First-principles data

Within DFT-PBEsol, CoNiSi4 (P4/mmm, No. 123) (+2% uniaxial strain along [001], other dimensions held) is found to have an electronic density of states near the Fermi level (within about 0.2 eV) of 0.216 states/eV per atom.
Within DFT-PBE, cubic BaTiO3 (remark: without LO-TO splitting) is found to have a highest Γ-point phonon frequency of 453 cm^-1. As measured, BaTiO3 (P4mm) has a highest zone-centre phonon of 515 cm⁻¹ (single crystal, Raman).
Within DFT-PBEsol, Li4InVO6 (Cm, No. 8) (-1% biaxial strain in the (001) plane) is found to have a longest O bond length in the first coordination shell of 1.964 Å and a (001) out-of-plane strain of 1.129 %.
Within DFT-PBEsol, NiAl (P4/mmm) (on the lattice of TiAl) is found to have a mean NN distance of 2.797 Å and a ⟨d_NN⟩ (Ni site, 12-fold coordination) of 2.815 Å.